{"compound": "Si2CGe", "space_group": "P3m1", "system": "uniaxial strain ε = -3.6% along [0001]", "method": "r2SCAN", "mean density of states in a window of roughly ±0.2 eV centred on EF [states/eV per atom]": 0.157, "average vF [10⁵ m/s]": 4.151, "strain energy Es [meV atom⁻¹]": 20.05, "axial stress under uniaxial loading (tensile positive) [GPa]": -12.00}
{"compound": "Ti2TaCo6Al3", "space_group": "Pmm2", "system": "(001)-plane biaxial strain: +1.5%, cell clamped out of plane", "method": "EAM (force field)", "strain energy Es [meV atom⁻¹]": 5.853, "average in-plane stress (tensile positive) [GPa]": 4.359}
{"compound": "CoZnO2", "space_group": "R-3m", "system": "starting from the R-3m structure", "method": "SCAN", "largest atomic spin magnetic moment [μB]": 2.659}
{"compound": "wurtzite InSb", "space_group": "P6_3mc", "system": "-1% (10-10) biaxial strain", "measured": "InSb (P63mc): a = 4.571, c = 7.522 Å (nanostructure, X-ray diffraction); unstrained InSb (F-43m): density = 5.775 g/cm³ (298 K)", "method": "PBE", "c-axis lattice parameter [Å]": 7.623, "volumetric mass density [g/cm3]": 5.449, "mean nearest-neighbor separation [Å]": 2.858, "shortest Sb–neighbor distance in the first coordination shell [Å]": 2.858, "largest Sb–ligand distance in the first coordination shell [Å]": 2.867, "strain perpendicular to the (10-10) plane [%]": 0.728}